At the DFT (r2SCAN) level, Co2Si2Ta in I4/mmm, no. 139 (remark: doubtful: the average over energy may be far from the value at the Fermi level itself, and can even change the other way) shows a density of states within about 0.2 eV of the Fermi level of 0.417 states/eV per atom.

At the AM05 level, Ni2CoSn in F-43m shows a density of states within about 0.2 eV of the Fermi level of 1.250 states/eV per atom, a mean Fermi velocity of 1.876 10⁵ m/s and a largest spin moment on one atom of 0.003 μB.

At the MVS level, FeSi2 in P4/mmm shows a density of states within about 0.2 eV of the Fermi level of 0.410 states/eV per atom and a mean Fermi velocity of 2.160 10⁵ m/s.

According to DFT (LDA), B2 CoGa in Pm-3m has a density of states within about 0.2 eV of the Fermi level of 0.706 states/eV per atom and a mean Fermi velocity of 2.695 10⁵ m/s.

At the PBEsol+SOC level, UV2 in Fd-3m (+4.5% uniaxial strain along [001]) shows a density of states within about 0.2 eV of the Fermi level of 1.974 states/eV per atom, an energy relative to the unstrained cell of 15.78 meV/atom and a uniaxial stress, positive in tension of 6.820 GPa.

According to rSCAN, 1T-MoS2 in P-3m1 (at 1 GPa) has a density of states within about 0.2 eV of the Fermi level of 0.398 states/eV per atom and a mean Fermi velocity of 4.024 10⁵ m/s.

According to DFT (LDA), TiMoS2Se2 in P3m1 has a density of states within about 0.2 eV of the Fermi level of 0.286 states/eV per atom.

At the DFT (r2SCAN) level, Pd2Sn3 in P63/mmc, no. 194 (-4.5% biaxial strain in the (10-10) plane, other dimensions held) shows a density of states within about 0.2 eV of the Fermi level of 0.262 states/eV per atom, an energy relative to the unstrained cell of 68.83 meV/atom and a mean in-plane stress, positive in tension of -12.72 GPa.

According to hybrid DFT (HSE06), CoNi2PdSi4 in Pm, no. 6 has a density of states within about 0.2 eV of the Fermi level of 0.157 states/eV per atom.

At the WC level, TiAgAl3 in P3m1 shows a density of states within about 0.2 eV of the Fermi level of 0.641 states/eV per atom.

According to DFT (r2SCAN), AlBaCoZn in R3m, no. 160 has a density of states within about 0.2 eV of the Fermi level of 0.758 states/eV per atom and a mean Fermi velocity of 3.366 10⁵ m/s.

According to DFT (PBEsol), Pt2VTeSe5 in Cm has a density of states within about 0.2 eV of the Fermi level of 0.325 states/eV per atom, a spin polarisation near the Fermi level of -1.07 %, a shear modulus (Hill average) of 26.24 GPa, a Young's modulus (Hill average) of 66.51 GPa, a largest spin moment on one atom of 0.827 μB and a Poisson's ratio (Hill average) of 0.267.

At the rev-vdW-DF2 level, 1T-HfTe2 in P-3m1, no. 164 shows a density of states within about 0.2 eV of the Fermi level of 0.293 states/eV per atom and a mean Fermi velocity of 4.575 10⁵ m/s.

At the DFT (r2SCAN) level, NiPt8 in I4/mmm, no. 139 shows a density of states within about 0.2 eV of the Fermi level of 1.316 states/eV per atom, a spin polarisation near the Fermi level of -34.38 % and a largest spin moment on one atom of 1.086 μB.

In experiments on Fe3Sn (P63/mmc), the ordered moment is 2.27 μB (single crystal, for Fe, 2 K, SQUID saturation magnetisation per Fe). At the DFT (r2SCAN) level, Fe3Sn in P63/mmc, no. 194 shows a density of states within about 0.2 eV of the Fermi level of 0.526 states/eV per atom, a spin polarisation near the Fermi level of -32.56 % and a largest spin moment on one atom of 2.788 μB.

At the PBEsol+SOC level, BaFeO6Rh in P312, no. 149 (remark: doubtful) shows a density of states within about 0.2 eV of the Fermi level of 0.289 states/eV per atom, a largest spin moment on one atom of 1.795 μB and a largest orbital moment on one atom, in size of 0.015 μB.

In the lab, unstrained CoNi3 (Fm-3m) shows an ordered moment of 1.9 μB (for Co, neutron diffraction). According to MS-B86bl, CoNi3 in P63/mmc, no. 194 (-1.2% biaxial strain in the (0001) plane) (remark: doubtful: the cells may be in different spin or electronic states, so their differences needn't come from the stated change) has a density of states within about 0.2 eV of the Fermi level of 1.194 states/eV per atom, a spin polarisation near the Fermi level of -75.31 % and a largest spin moment on one atom of 1.933 μB.

At the DFT (r2SCAN) level, Al4AsN2Sb in Pmm2, no. 25 (-2% biaxial strain in the (100) plane) shows a density of states within about 0.2 eV of the Fermi level of 0.231 states/eV per atom.

At the WC level, Ge2Ni5Si3 in P2/m, no. 10 shows a density of states within about 0.2 eV of the Fermi level of 0.409 states/eV per atom.

According to OFR2, Nb6FeAl2 in P-62m has a density of states within about 0.2 eV of the Fermi level of 0.697 states/eV per atom.

At the WC level, Y2AlSi in Amm2 shows a density of states within about 0.2 eV of the Fermi level of 0.694 states/eV per atom and a mean Fermi velocity of 3.051 10⁵ m/s.

According to DFT (LDA), Au3Ag4 in I4/mmm has a density of states within about 0.2 eV of the Fermi level of 0.272 states/eV per atom.

According to vdW-DF-C09, Hf2TaMn3 in R-3m has a density of states within about 0.2 eV of the Fermi level of 0.863 states/eV per atom, a spin polarisation near the Fermi level of 30.46 % and a largest spin moment on one atom of 1.096 μB.

According to hybrid DFT (HSE06), AlFe2Hf in Fm-3m, no. 225 has a density of states within about 0.2 eV of the Fermi level of 0.925 states/eV per atom, a spin polarisation near the Fermi level of -88.75 % and a largest spin moment on one atom of 0.565 μB.